Within HSE06, L12 Pd3Sn (Pm-3m) is found to have an enthalpy of formation of -0.65 eV/atom.
Within RPBE, hexagonal TiB2 is found to have a unit-cell edge length a of 3.049 Å and a lattice parameter c of 3.247 Å. Experimentally, TiB2 (P6/mmm) has a = 3.03, c = 3.21 Å (AlB2 type).
Within PBE, BiTeCl (P63mc, #186) is found to have a calculated smallest direct gap of 1.62 eV. In the lab, it shows a band gap of 0.7 eV (polar hexagonal layered, optical spectroscopy).
ZnWO4 (P2/c) (on the r2SCAN structure) was studied in HSE06 with spin-orbit coupling, where its calculated energy gap equals 4.41 eV.
Within HSE06, Tl2Te3 (Cc, #9) is found to have a calculated smallest direct gap of 1.21 eV. Measurements on Tl2Te3 (C2/c) find a band gap of 0.68 eV.
Within r2SCAN+D4, geikielite (MgTiO3) (remark: the highest polar mode's) is found to have a TO(Γ) frequency of 718 cm⁻¹.
α-Zr was studied in RPBE, where its compressional wave velocity vp equals 4.67 km s⁻¹, its shear sound velocity equals 2.40 km s⁻¹ and its Debye temperature θD equals 276 K. Experimentally, Zr (P63/mmc) has a longitudinal speed of sound of 4.7 km/s, a transverse speed of sound of 2.25 km/s (polycrystal, 293 K) and a Debye temperature of 291 K (compiled low-temperature limit).
EuAuSb (P63/mmc, #194) was studied in LDA, where its net magnetic moment μ equals 2.33 Bohr magnetons per atom. In the lab, it shows a saturation moment per atom of 2.273 μB (single crystal, in a saturating field, in the basal plane, Isothermal magnetization at 2 K).
Within r2SCANh, skutterudite LaRu4Sb12 is found to have an enthalpy of formation of -0.47 eV/atom.
Within LDA, CaZn2 (Imma, #74) is found to have an elastic stiffness constant C33 of 84.1 GPa, an elastic stiffness constant C44 of 24.6 GPa and an elastic stiffness constant C66 of 17.7 GPa.
Within BLYP, EuB6 (Pm-3m, #221) is found to have a cell volume per atom of 10.5 Å^3/atom. When it is measured, the volume is 10.51 Å³/atom (diffraction).
K3GdF6 (P21/c, #14) was studied in B3LYP, where its calculated smallest direct gap equals 8.32 eV.